{"formula": "rhombohedral KSmSe₂", "sg": "R3̄m", "xc": "HSE06", "maximum atom-resolved spin moment [μ_B]": 5.222}
{"formula": "orthorhombic CoIn₂", "sg": "Fddd", "case": "uniaxial [001] strain of -1.5%", "xc": "HSE06", "V/N [Å3/atom]": 18, "measured": "unstrained CoIn2 (Fddd): volume 18.46 Å³/atom (diffraction)"}